Computed values

HfMoTa2O8 [P2/m, monoclinic], superlattice with a 2 + 2 repeat; r2SCAN+D3(BJ); density of states within about 0.4 eV of the Fermi level: 0.203 states/eV per atom
W2CoNi [I4/mmm]; LDA; net magnetic moment: 0.00 μB/atom
Ru2CuAl2 [I4mm, tetragonal]; HSE06 (remark: doubtful: it includes the strain energy of another functional's geometry); formation energy: -0.44 eV/atom
Ba2Co3Rh3Pb4 [P6/mmm, hexagonal], superlattice with a 1 + 1 repeat; PBEsol+SOC (remark: doubtful); density of states within about 0.4 eV of the Fermi level: 0.916 states/eV per atom; largest spin moment on one atom: 0.474 μB
silver aluminum selenide [Pmn2_1, orthorhombic]; r²SCAN; formation energy: -0.63 eV/atom
PtAuAg2 [R3m, rhombohedral]; r2SCAN+rVV10; density of states within about 0.4 eV of the Fermi level: 0.340 states/eV per atom
Cs3RbSn4Bi2Sb2 [Cm, monoclinic], superlattice with a 1 + 1 repeat; HSE06; calculated band gap: 0.33 eV
MoNi3Cu2Pd2 [Pmm2], 1 + 1 superlattice; PET-OMat-S (machine-learned potential); formation energy: 0.09 eV/atom
SrInBi2 [P4/mmm]; HSE06; volume: 31.2 Å³/atom
Y2TaNbO8 [I-4, tetragonal], superlattice with a 1 + 1 repeat; PBEsol (remark: doubtful: two programs disagree under PBEsol); extinction coefficient at 193 nm: 0.966
BaSrNi2Zn2Ge4 [C222, orthorhombic]; HSE06; formation energy: -0.39 eV/atom
ZrTiGe4 [P2/c], 2 + 2 superlattice; r²SCAN; mean distance from Ti to its 10 nearest neighbours: 2.817 Å; mean distance from Zr to its 10 nearest neighbours: 2.886 Å
SnAu [P6/mmm, hexagonal], superlattice with a 1 + 1 repeat; PBEsol; density of states within about 0.4 eV of the Fermi level: 0.497 states/eV per atom
Zr4TaWAu2 [P4/mmm], 1 + 1 superlattice; r²SCAN; volume: 19.6 Å³/atom
B1 zinc oxide; rigid-ion Morse (force field); bulk modulus: 191 GPa; vs experimental value: bulk modulus = 191 GPa (powder, 300 K, X-ray P-V-T Birch-Murnaghan fit)
MnAsTe2 [R-3m, rhombohedral], superlattice with a 1 + 1 repeat; r²SCAN; calculated band gap: 0.00 eV
FeCo4Pd3 [I4/mmm, tetragonal]; PBEsol+SOC; net magnetic moment: 1.34 μB/atom
CsBaSb [P63/mmc]; HSE06; density: 5.106 g/cm³; mean distance to the nearest neighbour: 3.663 Å; lattice constant a: 6.213 Å; lattice constant c: 7.628 Å; mean distance from Cs to its 14 nearest neighbours: 4.027 Å
TaIr5 [Cmmm, orthorhombic]; r2SCAN-L (remark: doubtful: it includes the strain energy of another functional's geometry); formation energy: -0.42 eV/atom
Ti2Ni3CuGa2 [P3m1, trigonal]; r²SCAN; formation energy: -0.47 eV/atom
Fe3CoPd2 [P2/m]; r²SCAN; density of states within about 0.4 eV of the Fermi level: 0.514 states/eV per atom; spin polarisation near the Fermi level: -52.39 %; largest spin moment on one atom: 3.108 μB
MoWSiGe3 [Amm2, orthorhombic], superlattice with a 1 + 1 repeat; HSE06; calculated band gap: 0.00 eV
Ga2BiSb [P-4m2, tetragonal], superlattice with a 3 + 3 repeat; HSE06; calculated band gap: 0.00 eV
Mn2Ga2Se5, two-dimensional (2D) nanosheet, parallel bilayer, Se-on-Ga stacking; HSE06; largest spin moment on one atom: 4.596 μB
IrPb2 [Fm-3m]; r²SCAN; density: 13.77 g/cm³; mean distance to the nearest neighbour: 2.875 Å; lattice constant a: 6.640 Å; mean distance from Pb to its 4 nearest neighbours: 2.875 Å
Pb2CdSe3 [Immm, orthorhombic]; r²SCAN; calculated band gap: 0.56 eV
MgZnSbN3 [Cm, monoclinic], superlattice with a 1 + 1 repeat; PBEsol; mean electron effective mass: 0.11 m_e
CdTiGa2 [P4/mmm, tetragonal]; rev-vdW-DF2; volume: 16.8 Å³/atom
HfTiFe4Al2 [P4/nmm, tetragonal], superlattice with a 2 + 2 repeat; PBEsol; net magnetic moment: 0.22 μB/atom
CaLaTeSe [P4/mmm, tetragonal], superlattice with a 3 + 3 repeat; r²SCAN; density of states within about 0.4 eV of the Fermi level: 0.395 states/eV per atom
Ta4VWMn2 [P4/mmm, tetragonal], superlattice with a 2 + 2 repeat; SevenNet-0 (machine-learned potential); formation energy: -0.18 eV/atom
Co10CuPd [P-6m2, hexagonal], superlattice with a 2 + 2 repeat; PBEsol; density: 9.684 g/cm³; mean distance to the nearest neighbour: 2.425 Å; lattice constant a: 2.497 Å; lattice constant c: 48.23 Å; mean distance from Cu to its 12 nearest neighbours: 2.510 Å; mean distance from Pd to its 12 nearest neighbours: 2.566 Å